Calculated properties

RhPd2 (space group P-3m1), (0001) surface, 13.5 Å film
functional: DFT-PBEsol
WF: 5.23 eV

tetragonal Cu2S, (001) facet, t_film = 10.4 Å
functional: PBEsol+D3(BJ)
calculated lowest direct bandgap: 0.972 eV
experiment: Cu2S (monoclinic low chalcocite, P21/c): smallest direct gap 1.47 eV (nanostructure, film, UV-visible reflectance)

Ru, (10-10) film, roughly 9 Å in thickness, outermost Ru sites occupied by Co
functional: DFT-PBE
density of states within about 0.2 eV of the Fermi energy: 1.258 states/eV per atom
spin polarization near the Fermi level: 0.88 %
maximum site-projected spin moment: 1.300 Bohr magnetons

trigonal TiSi3C4 (space group P3m1), (11-20) facet, t_film = 4.7 Å
functional: DFT-PBEsol
surface energy: 2.63 J/m²

orthorhombic RuTiO4 (space group Cmmm), (010) facet, t_film = 10.0 Å
functional: DFT-PBE
WF: 5.69 eV

ReW, (010) film, slab thickness ca. 9 Å, Miller indices {110} referred to the underlying cubic lattice
functional: DFT-PBEsol
WF: 5.23 eV

CuZnSe2 (space group R3m), (11-20) surface, 7.9 Å film
functional: DFT-PBE
WF: 5.56 eV

high-temperature clinoenstatite (MgSiO3) (space group C2/c), (001) surface, 7.4 Å film
functional: DFT-PBE
nearest-neighbor distance averaged over all atoms: 1.696 Å
slab thickness between the outermost nuclei: 6.175 Å
separation of the closest pair of atoms: 1.543 Å

monoclinic GaInSeTe (space group Cm), sheet, 2-layer-thick film
functional: PBE+D3(BJ)
electron affinity χ: 4.26 eV

monoclinic Sb2SeSTe (space group P2/m), sheet, 2-layer-thick film
functional: PBE+D3(BJ)
valence band maximum below the vacuum level: 5.33 eV

trigonal CrTiSb2 (space group P-3m1), (10-10) facet, t_film = 14.0 Å
functional: DFT (LDA)
density of states within about 0.2 eV of the Fermi energy: 0.641 states/eV per atom
spin polarization near the Fermi level: 9.63 %
maximum site-projected spin moment: 2.744 Bohr magnetons

rhombohedral ScCl3 (space group R-3), neutral vacant Cl site (Va(Cl)), +1.5% biaxial strain in the (0001) plane, 32-atom supercell
functional: DFT-HSE06
calculated widest DOS gap near the Fermi level EF: 4.669 eV
calculated energy of the lowest unoccupied state relative to the highest occupied state: 0.298 eV
net spin magnetisation per cell: 1 Bohr magnetons
maximum site-projected spin moment: 0.198 Bohr magnetons